Simulation summary

Crystal	Symmetry	measured	Method	Result
orthorhombic magnesium silicon nitride	Pna21	a = 5.272, b = 6.473, c = 4.986 Å (300 K, time-of-flight neutron powder diffraction, on the paper's own axes), density 3.12 g/cm³ (X-ray density, X-ray powder diffraction)	DFT-PBEsol	lattice constant a 5.277 Å; lattice constant b 6.470 Å; lattice constant c 4.994 Å; density 3.132 g/cm³; mean distance to the nearest neighbour 1.827 Å
rhombohedral perovskite lanthanum aluminate	-	density 6.532 g/cm³ (perovskite, from unit-cell volume), a = 3.793 Å (perovskite, pseudocubic lattice parameter)	DFT-PBE	density 6.373 g/cm³; mean distance to the nearest neighbour 2.036 Å; lattice constant a 5.411 Å; lattice constant c 13.19 Å; shortest distance from Al to another atom 1.922 Å